Zr6RhSn (Pm-3), point defect Pt_Rh, 1 in 4
functional: HSE06
DOS near EF (about ±0.4 eV): 0.841 states/eV per atom

AcOH (F-43m), point defect As_O, 1 in 8
functional: MS0
net spin magnetisation per cell: 1 Bohr magnetons
maximum local spin moment: 0.319 Bohr magnetons

ScAuAg (P4/nmm)
functional: r2SCAN
average volume per atom: 18.5 Å^3/atom

Sr2Pd2Ag (P4/mbm)
functional: r²SCAN+SOC
remark: doubtful: it includes the strain energy of another functional's geometry
E_f: -0.47 eV/atom

SrMgAgSn2 (I-4m2), (100) surface, 9.2 Å film
functional: PBEsol
remark: doubtful
DOS near EF (about ±0.2 eV): 0.388 states/eV per atom

SnSi3C2Ge2 (P3m1), point defect V_Ge⁰ (site 2 of 2), 32-atom cell, from the pure elements
functional: r2SCAN
energy of formation: 1.91 eV

Li3LaAs2, thin (10-10)-oriented layer, about 11 Å thick
functional: PBEsol+D3
EA: 3.63 eV

Sb3AsTe3 (Pm)
functional: optB88-vdW
remark: doubtful: it includes the strain energy of another functional's geometry
E_f: -0.05 eV/atom

ZnO, point defect Te_O, 1 in 24
functional: PBEsol0
calculated widest band gap in the vicinity of the Fermi level: 2.388 eV
calculated E_LUMO − E_HOMO: 2.388 eV
observed: undoped ZnO (P63mc): band gap = 3.37 eV (powder, 10 K, photoluminescence)

TiCoAl4 (Amm2)
functional: MACE-MPA-0 (machine-learned potential)
average volume per atom: 14.6 Å^3/atom

ZrNiGe half-Heusler
functional: PBEsol+DMFT
calculated Eg: 0.63 eV

Ca2MgRh3 (P63/mmc)
functional: HSE06
remark: doubtful: it includes the strain energy of another functional's geometry
E_f: -0.47 eV/atom

(110)-oriented AuAg5 surface (P4/mmm), 4.1 Å film
functional: HISS
DOS near EF (about ±0.2 eV): 0.200 states/eV per atom

(0001)-oriented NiSe surface (P6_3/m), 5.6 Å film
functional: r2SCAN
mean nearest-neighbour (NN) spacing: 2.249 Å
film thickness t from the outermost nuclear positions: 3.698 Å
shortest interatomic distance d_min: 2.239 Å

(11-20)-oriented TaAs surface (P6_3/mmc), 10.0 Å film
functional: r2SCAN
γ_surf: 1.70 J/m²

Al2SeSCl2 (Pm)
functional: PET-MAD-S 1.6+D3(BJ) (machine-learned potential)
GH: 15.17 GPa
aggregate Young's modulus Y (VRH): 38.59 GPa
ΔH_mix relative to AlSCl (P3m1) and AlSeCl (P3m1): 4.363 meV atom⁻¹
Hill-averaged Poisson ratio: 0.272

(110)-oriented Nb2VMo surface (F-43m), 8.9 Å film
functional: HSEsol
calculated Eg: 0.00 eV

WMoS2Se2 (P-6m2), V substituting for W (next to 6 S), 1 in 6
functional: r²SCAN+rVV10
remark: doubtful
net spin magnetisation per cell: 0.282 Bohr magnetons
maximum local spin moment: 0.223 Bohr magnetons

WVS4 (Cm)
functional: r²SCAN+rVV10
DOS near EF (about ±0.2 eV): 0.429 states/eV per atom

(001)-oriented RhGe surface (Pnma), 6.5 Å film
functional: PBEsol
γ_surf: 1.80 J/m²

SrCaSn, thin (110)-oriented layer, about 11 Å thick, with Pb for the outermost Ca
functional: N12-SX
calculated Eg: 0.20 eV

(110)-oriented Ca2PdIn surface (P4/mmm), 7.4 Å film
functional: r2SCAN
γ_surf: 0.79 J/m²

(0001)-oriented TiZn3 surface (P6_3/mmc), 8.5 Å film
functional: vdW-DF-C09
γ_surf: 2.07 J/m²

La2Cu2O5 (Pbam), point defect Nb_La, 1 in 8
functional: PET-MAD-S 1.6 (machine-learned potential)
ΔE_sub: 2.64 eV

MoRuAl4 (Cmmm)
functional: vdW-DF-cx
remark: doubtful: it includes the strain energy of another functional's geometry
E_f: -0.31 eV/atom

(010)-oriented SrScCuTe3 surface (P2_1/m), 6.3 Å film
functional: LDA
calculated Eg: 0.48 eV

HgAlSCl (P3m1)
functional: r2SCAN
remark: doubtful: it relaxed to a cell whose proportions differ from the given one's by over 8%
average volume per atom: 27.0 Å^3/atom

(010)-oriented RbVCl6 surface (C2/m), 10.3 Å film
functional: HSE06
remark: doubtful: it includes the strain energy of another functional's geometry
γ_surf: 0.01 J/m²

In2PAs (Pmc21), (010) surface, 14.6 Å film
functional: HSE06
mean nearest-neighbour (NN) spacing: 2.569 Å
film thickness t from the outermost nuclear positions: 12.80 Å
shortest interatomic distance d_min: 2.546 Å

CsCl-type RuAl, point defect Li_Al, 1 in 16
functional: WC
remark: doubtful: it includes the strain energy of another functional's geometry
ΔE_sub: 2.48 eV

(100)-oriented MgPbS2 surface (C2/m), 14.0 Å film
functional: r²SCAN+rVV10
ionization energy: 4.49 eV

(10-11)-oriented Na4BaAs2 surface (R-3m), 12.8 Å film
functional: PBEsol
EA: 1.41 eV